Formula, Space group, System, Theory, Remark, Result, measured
MgCdGeSiO6, R3, -, r²SCAN, -, volume 10.1 Å³/atom, -
NbZr₃O₈, "Pmmm, #47", -, r²SCAN, -, calculated band gap 0.00 eV, -
LiNiF4, Cmmm, -, GGA-PBE, -, largest spin moment on one atom 0.769 μB, -
Ge₂SSe, -, "sheet, uniaxial ΔL/L_0 = +0.5% along the in-plane direction orthogonal to a shortest lattice vector", GLLB-SC, -, calculated band gap 1.80 eV, -
lithium ditungstate, "P-1, #2", -1% (001) biaxial strain, GGA-PBEsol, -, volume 12.2 Å³/atom, unstrained Li2W2O7 (P-1): volume = 12.26 Å³/atom (diffraction)
MgZn₄S₅, "R3m, #160", +1% (0001) biaxial strain, LDA, -, strain normal to the (0001) plane -0.693 %, -
KPbIClBr, Pmmm, -, LDA, -, formation energy -1.34 eV/atom, -
InAlSb2, P3m1, +2.4% biaxial strain in the (0001) plane, SevenNet-0 (machine-learned potential), without LO-TO splitting, highest zone-center phonon frequency 262 cm-1, -
Ba₂TiPbO₆, "P4/mmm, #123", -, GGA-PBE, -, lattice constant a 4.206 Å; lattice constant c 8.362 Å; density 7.025 g/cm³; mean distance to the nearest neighbour 2.207 Å, -
RbKAl2Br8, Cmmm, -, rVV10, -, formation energy -1.47 eV/atom, -
cobalt monosilicide, "Fm-3m, #225", -, r²SCAN, -, density of states within about 0.2 eV of the Fermi level 0.648 states/eV per atom; mean Fermi velocity 4.888 10⁵ m/s, -
GeSi₃O₈, "C2/m, #12", uniaxially strained by +1% along [001], HSE, -, calculated smallest direct gap 5.784 eV, -